First-principles data

When HfS (P63/mmc) is calculated with r2SCAN, the mean atomic volume is 17 Å³ per atom.
When hexagonal Li$_{2}$TaNbO$_{4}$ (P$\bar{6}$m2, #187) is calculated with r2SCAN, the mean atomic volume is 9 Å³ per atom.
We ran HSEsol on CaSnN2 (No. 166) and found that its mean atomic volume is 13 Å³ per atom.
When orthorhombic Cs$_{2}$Cd$_{3}$Te$_{4}$ (Ibam, #72) is calculated with r2SCAN+rVV10, the mean atomic volume is 38 Å³ per atom. As measured, it has a volume of 37.08 Å³/atom (diffraction).
When orthorhombic Lu$_{2}$HfS$_{5}$ (Cmcm, #63) is calculated with r2SCAN, the mean atomic volume is 26 Å³ per atom.
When orthorhombic Ta$_{3}$VO$_{8}$ (Cmmm, #65) is calculated with r2SCAN, the mean atomic volume is 12 Å³ per atom.
When triclinic V$_{2}$Mo$_{2}$O$_{11}$ (P1, #1) is calculated with r2SCAN+rVV10, the mean atomic volume is 13 Å³ per atom.
We ran r2SCAN on tetragonal Mg$_{2}$GaAsN$_{4}$ (I$\bar{4}$, #82) and found that its mean atomic volume is 12 Å³ per atom.
We ran PBE0 on SrGe2O5 (P-1) and found that its mean atomic volume is 12 Å³ per atom.
When rhombohedral ordered Ga$_{1.5}$Al$_{0.5}$O$_{3}$ (R$\bar{3}$, #148) is calculated with r2SCAN, the mean atomic volume is 9 Å³ per atom.
We ran r2SCAN on monoclinic TaBP$_{2}$O$_{9}$ (P2/c, #13) and found that its mean atomic volume is 12 Å³ per atom.
We ran r2SCAN on orthorhombic PbLa$_{2}$O$_{5}$ (Pnma, #62) and found that its mean atomic volume is 17 Å³ per atom.